Computed values

LaSCl [P4/nmm]
functional: optB88-vdW
calculated band gap: 1.09 eV

scandium gallium nitride ScGaN2 [P3m1]
functional: GW (G0W0@PBE)
calculated band gap: 2.91 eV

Na4Cl3F [Pm-3m]
functional: hybrid DFT (HSE06)
calculated band gap: 6.74 eV

CoTi3 [P4/mmm]
functional: vdW-DF-C09
calculated band gap: 0.00 eV
experiment: CoTi3 (phase not stated): band gap = 0 eV (a metal, no gap)

Cs2TeI6 [Fm-3m], +1.6% biaxial strain in the (001) plane
functional: HSE06@PBE
calculated band gap: 1.73 eV
experiment: unstrained Cs2TeI6 (Fm-3m): optical gap = 1.59 eV (UV-vis reflectance)

scandium aluminum gallium nitride ScAl2GaN4 [R-3m]
functional: AM05
calculated band gap: 1.18 eV

alpha-tin [Fd-3m], uniaxially strained by -1.6% along [110]
functional: AM05
calculated band gap: 0.00 eV
experiment: unstrained Sn (Fd-3m): band gap = 0 eV (at an unstated temperature)

InGaN2 [R3m], +1% uniaxial strain along [0001], other dimensions held
functional: hybrid DFT (HSE06)
calculated band gap: 1.23 eV
experiment: In0.5Ga0.5N (alloy, wurtzite, P63mc): band gap = 1.75 eV (film, 295 K, optical absorption)

BeTe [F-43m]
functional: GW (G0W0@PBE)
calculated band gap: 2.75 eV
experiment: band gap = 2.8 eV

Heusler LuCu2In [Fm-3m], lattice fixed to that of ZrCu2In
functional: DFT (LDA)
calculated band gap: 0.00 eV

C54 titanium disilicide [Fddd], uniaxially strained by -0.75% along [010]
functional: DFT (PBE)
calculated band gap: 0.00 eV
experiment: unstrained TiSi2 (face-centred orthorhombic, Fddd): band gap = 0 eV (a metal, no gap)

Al3P2Sb [P3m1]
functional: DFT (PBE)
calculated band gap: 0.38 eV

SrCd2Sb2 [P-3m1]
functional: DFT (r2SCAN)
calculated band gap: 0.35 eV

fluorite-type strontium chloride [Fm-3m], -0.5% (110) biaxial strain
functional: DFT (LDA)
calculated band gap: 4.98 eV
experiment: unstrained SrCl2 (Fm-3m): band gap = 7.5 eV (Cl K and L2)

3C-silicon carbide [F-43m], 8 GPa
functional: rev-vdW-DF2
calculated band gap: 1.57 eV
experiment: SiC (β (cubic, diamond-type), F-43m) at ambient pressure: band gap = 2.2 eV

In4P3As [P-4m2]
functional: HSE06@PBE
calculated band gap: 1.04 eV